{"compound": "tetragonal Co2IrTa", "space_group": "P4/mmm", "method": "PBEsol", "lattice constant a [Å]": 3.717, "lattice constant c [Å]": 3.665}
{"compound": "trigonal beryllium dibromide (BeBr2)", "space_group": "P3121", "method": "PBE", "lattice constant a [Å]": 6.248, "lattice constant c [Å]": 7.110}
{"compound": "trigonal GeSiCSn", "space_group": "P3m1", "system": "B_C, ε_biaxial = -3%, strain plane (0001) in the ordered-cell basis, B doping level 25%", "method": "PBEsol", "lattice constant a [Å]": 3.594, "lattice constant c [Å]": 6.333, "mean distance from the doped site to its nearest neighbour [Å]": 1.968, "change in volume per atom [%]": 1.294}
{"compound": "tetragonal SnSi7", "space_group": "P-4m2", "method": "r2SCAN", "lattice constant a [Å]": 3.939, "lattice constant c [Å]": 11.19}
{"compound": "trigonal AlGa2In3As6", "space_group": "P3m1", "method": "PBEsol", "lattice constant a [Å]": 4.153, "lattice constant c [Å]": 40.84, "density [g/cm³]": 5.229, "mean distance to the nearest neighbour [Å]": 2.507, "mean distance from As to its 4 nearest neighbours [Å]": 2.548}
{"compound": "trigonal MoNbS2Se2", "space_group": "P3m1", "method": "PBE+D3(BJ)", "lattice constant a [Å]": 3.286, "lattice constant c [Å]": 12.26}
{"compound": "monoclinic Ni4CoRu3", "space_group": "P2/m", "system": "Pt_Ni (next to 4 Ni and 8 Ru), 1 out of 16", "method": "PBEsol", "lattice constant a [Å]": 4.460, "lattice constant b [Å]": 2.536, "lattice constant c [Å]": 8.442, "mean distance from the doped site to its 12 nearest neighbours [Å]": 2.605, "change in volume per atom [%]": 1.515}
{"compound": "orthorhombic AlGaInP3", "space_group": "Imm2", "method": "PBEsol", "lattice constant a [Å]": 3.947, "lattice constant b [Å]": 3.955, "lattice constant c [Å]": 16.82}
{"compound": "tetragonal NiPd2PtSi4", "space_group": "P4mm", "system": "Sb_Si (next to 4 Ni, 1 Pd, 1 Pt and 4 Si), doped with 6.25% antimony and biaxially strained by -2.4% in the (001) plane", "method": "PBEsol", "lattice constant a [Å]": 3.232, "lattice constant c [Å]": 10.20, "mean distance from the doped site to its 10 nearest neighbours [Å]": 2.676, "change in volume per atom [%]": 1.856}
{"compound": "tetragonal TiZrSr2O6", "space_group": "I4/m", "method": "r2SCAN", "lattice constant a [Å]": 5.642, "lattice constant c [Å]": 8.104}
{"compound": "orthorhombic Ti3HfN2", "space_group": "Amm2", "system": "As_N (next to 1 Hf and 5 Ti), 1 out of 8", "method": "r2SCAN", "lattice constant a [Å]": 3.168, "lattice constant b [Å]": 7.089, "lattice constant c [Å]": 7.421, "mean distance from the doped site to its 6 nearest neighbours [Å]": 2.391, "change in volume per atom [%]": 6.202}
{"compound": "hexagonal GaRu3", "space_group": "P63/mmc", "system": "Sn_Ga, 1 out of 6", "method": "PBE", "lattice constant a [Å]": 5.484, "lattice constant c [Å]": 4.387, "mean distance from the doped site to its 12 nearest neighbours [Å]": 2.773, "change in volume per atom [%]": 1.796}
{"compound": "monoclinic Sn3GeSi2N8", "space_group": "Pm", "method": "PBEsol", "lattice constant a [Å]": 7.983, "lattice constant b [Å]": 3.192, "lattice constant c [Å]": 8.048}
{"compound": "monoclinic TiZr2HfO8", "space_group": "Pm", "system": "N_O (site 6 of 8), 1 out of 16", "method": "PBEsol", "lattice constant a [Å]": 6.340, "lattice constant b [Å]": 3.943, "lattice constant c [Å]": 9.553, "mean distance from the doped site to its 2 nearest neighbours [Å]": 2.031, "change in volume per atom [%]": 0.816}
{"compound": "AuCuHgI4", "space_group": "P222", "method": "PBE", "lattice constant a [Å]": 6.222, "lattice constant b [Å]": 6.438, "lattice constant c [Å]": 6.484, "density [g/cm³]": 6.193, "mean distance to the nearest neighbour [Å]": 2.695, "mean distance from Au to its 4 nearest neighbours [Å]": 2.819}
{"compound": "Ge2SiN4", "space_group": "I-42d", "method": "PBEsol", "lattice constant a [Å]": 6.734, "lattice constant c [Å]": 6.617}
{"compound": "niobium indium carbide MAX phase", "expt.": "a = 3.17 Å (MAX phase)", "method": "PBE", "lattice constant a [Å]": 3.187, "lattice constant c [Å]": 14.46}
{"compound": "BeZnO2", "space_group": "I-42d", "method": "PBE", "lattice constant a [Å]": 4.306, "lattice constant c [Å]": 8.028, "density [g/cm³]": 4.748, "mean distance to the nearest neighbour [Å]": 1.756, "shortest distance between two atoms [Å]": 1.675}
{"compound": "orthorhombic MoW", "space_group": "Imma", "method": "r2SCAN", "lattice constant a [Å]": 3.157, "lattice constant b [Å]": 4.469, "lattice constant c [Å]": 8.941}
{"compound": "PtBi2", "space_group": "P31m", "expt.": "a = 6.571, c = 6.159 Å (trigonal layered, single crystal)", "method": "PBE", "lattice constant a [Å]": 6.672, "lattice constant c [Å]": 6.327}
{"compound": "tetragonal strontium nickel molybdate (Sr2NiMoO6)", "space_group": "I4/m", "system": "In_Ni, 1 out of 4", "method": "PBEsol", "lattice constant a [Å]": 5.543, "lattice constant c [Å]": 7.950, "mean distance from the doped site to its 6 nearest neighbours [Å]": 2.097, "change in volume per atom [%]": 2.976}
{"compound": "monoclinic VNbO5", "space_group": "Cm", "method": "r2SCAN", "lattice constant a [Å]": 12.28, "lattice constant b [Å]": 3.702, "lattice constant c [Å]": 4.035}
{"compound": "SnZrN2Cl2", "system": "two-dimensional structure", "method": "PBEsol", "lattice constant a [Å]": 3.486, "lattice constant b [Å]": 6.330, "mean distance to the nearest neighbour [Å]": 2.300, "height between the outermost atoms [Å]": 6.411, "mean distance from Zr to its 4 nearest neighbours [Å]": 2.161}
{"compound": "NbNiSi", "space_group": "F-43m", "system": "Co substituting for Ni, 12.5% Co", "method": "LDA", "lattice constant a [Å]": 5.573, "mean distance from the doped site to its 8 nearest neighbours [Å]": 2.397, "change in volume per atom [%]": -0.269}
{"compound": "β-trisilicon tetranitride", "expt.": "a = 7.608, c = 2.911 Å (hexagonal, 298 K, hexagonal form with the shorter c axis), density 3.187 g/cm³ (β, calculated from lattice constants)", "method": "PBE", "lattice constant a [Å]": 7.661, "lattice constant c [Å]": 2.925, "density [g/cm³]": 3.134, "mean distance to the nearest neighbour [Å]": 1.744, "shortest distance between two atoms [Å]": 1.742}
{"compound": "LiCrS2", "space_group": "C2/m", "system": "Ni substituting for Cr, 1 in 8", "method": "PBEsol", "lattice constant a [Å]": 5.838, "lattice constant b [Å]": 3.442, "lattice constant c [Å]": 5.913, "mean distance from the doped site to its 6 nearest neighbours [Å]": 2.326, "change in volume per atom [%]": -0.443}
{"compound": "kieserite-type MgH2SeO5", "system": "S_Se, 1 out of 4", "method": "PBE", "lattice constant a [Å]": 6.947, "lattice constant b [Å]": 8.207, "lattice constant c [Å]": 7.717, "mean distance from the doped site to its 4 nearest neighbours [Å]": 1.490, "change in volume per atom [%]": -2.143}
{"compound": "tetragonal gallium(III) arsenide (GaAs)", "space_group": "I-4m2", "system": "Si_Ga, (001)-oriented, in-plane biaxial strain of +3%, 1 of 16 sites doped", "method": "PBEsol", "lattice constant a [Å]": 4.127, "lattice constant c [Å]": 5.481, "mean distance from the doped site to its 4 nearest neighbours [Å]": 2.421, "change in volume per atom [%]": -0.291}
{"compound": "ilmenite sodium bismuthate(V)", "space_group": "R-3", "system": "Hg_Na, 1 out of 6", "method": "PBE", "lattice constant a [Å]": 5.731, "lattice constant c [Å]": 16.15, "mean distance from the doped site to its 6 nearest neighbours [Å]": 2.457, "change in volume per atom [%]": 1.239}
{"compound": "BaSrTa2O6", "space_group": "P4/mmm", "system": "N substituting for O (site 1 of 3), 16.7% N", "method": "PBE", "lattice constant a [Å]": 4.095, "lattice constant c [Å]": 8.199, "mean distance from the doped site to its 2 nearest neighbours [Å]": 2.022, "change in volume per atom [%]": -0.009}
{"compound": "tantalum(V) oxide (Ta2O5)", "system": "thin (010)-oriented layer, roughly 13 angstroms thick", "method": "PBE", "lattice constant a [Å]": 3.876, "lattice constant b [Å]": 3.894, "mean distance to the nearest neighbour [Å]": 1.944, "height between the outermost atoms [Å]": 11.10}
{"compound": "β-strontium disilicide", "expt.": "a = 4.429, c = 13.842 Å (diffraction), density 3.51 g/cm³ (α-ThSi2 type, high-pressure high-temperature synthesised form, X-ray diffraction)", "method": "r2SCAN", "lattice constant a [Å]": 4.447, "lattice constant c [Å]": 13.82, "density [g/cm³]": 3.495, "mean distance to the nearest neighbour [Å]": 2.610, "shortest distance between two atoms [Å]": 2.318}